Computed values

BaSnZn (C2/m, #12) | HSE06 | volume 29.3 A^3/atom [measured: BaSnZn (P63/mmc): volume = 31.37 Å³/atom (diffraction)]
SnGe3 (R3m), +1% biaxial strain in the (0001) plane | r²SCAN | calculated VBM–CBM gap 0.00 eV
B3PAsSb (Imm2), at 3 GPa | r²SCAN | maximum distance from P to its first-shell neighbors 2.015 Å | relative volume change -2.111 %
ordered Si$_{0.25}$Ge$_{0.75}$ (R3m, #160), (0001) biaxial strain, ε = -3% | Tersoff (force field) (remark: without LO-TO splitting) | top zone-centre optical mode 464 cm^-1
FeTi$_4$ (I4/m, #87), (001) biaxial strain, ε = +0.8% | r²SCAN | near-Fermi-level density of states (DOS, window half-width ≈ 0.2 eV) 1.208 states/eV per atom | E$_{strain}$ 1.547 meV per atom | average in-plane stress (tensile positive) 2.033 GPa
ordered MgSe$_{0.8}$Te$_{0.2}$ (R3m, #160) | PET-OMat-S (machine-learned potential) | G$_{VRH}$ 14.51 GPa | Young's modulus E in the Hill approximation 38.99 GPa | elastic tensor component C$_{11}$ 65.01 GPa | elastic tensor component C$_{12}$ 31.59 GPa | elastic tensor component C$_{13}$ 27.60 GPa | elastic tensor component C$_{33}$ 70.25 GPa
MgPd$_3$Ti$_2$ (P4/mmm, #123), in the unit cell of MgSc$_2$Pd$_3$ | r²SCAN | total magnetic moment per atom 0.27 Bohr magnetons per atom
BeCu$_2$GeTe$_4$ (I-4, #82) | OFR2 | volume 25.0 A^3/atom
FrScSe$_2$ (P6$_3$/mmc, #194) | AM05+SOC | CBM effective mass 0.55 mₑ
AsCs$_2$F$_5$O (I4mm, #107) | PBEsol | minimum optical phonon frequency ω$_{min}$ at the Γ point (imaginary modes negative) 55.26 cm^-1 | ⟨ε$_∞$⟩ 2.209 | static refractive index n(0) averaged over directions 1.486 | optical birefringence (extraordinary minus ordinary) 0.006
Ag$_3$BrF$_4$Na$_2$ (Cm, #8) | r²SCAN | reciprocal of the direction-averaged inverse hole effective mass 1.710 mₑ | highest Gamma-point phonon wavenumber of the calculated cell 364.6 cm^-1
SbSc$_2$Se (P4/mmm, #123), in the unit cell of In$_2$SbSe | PBEsol (remark: without LO-TO splitting) | top zone-centre optical mode 206 cm^-1
HfZrTiS6 (Cm) | r2SCAN+D3(BJ) (remark: doubtful: the cell and its end members may not have kept one structure) | excess enthalpy over a mechanical mixture of C2/m HfZr$_2$S$_6$ and C2/m HfTi$_2$S$_6$ 9.387 meV per atom
Ni$_2$SiY$_2$ (Immm, #71), in the unit cell of Sc$_2$Ni$_2$Si | vdW-DF2 | near-Fermi-level density of states (DOS, window half-width ≈ 0.2 eV) 0.604 states/eV per atom
Ge$_3$SSe$_2$Sn$_2$Te$_2$ (Cm, #8) | PET-OMat-S (machine-learned potential) | highest Gamma-point phonon wavenumber of the calculated cell 216.0 cm^-1
magnesium metasilicate (R32, #155) | r2SCAN+D3(BJ)-ATM | ΔE$_f$ -2.90 eV atom⁻¹ [measured: MgSiO3 (enstatite (orthorhombic), Pbca): formation enthalpy = -1545.6 kJ/mol (298.15 K)]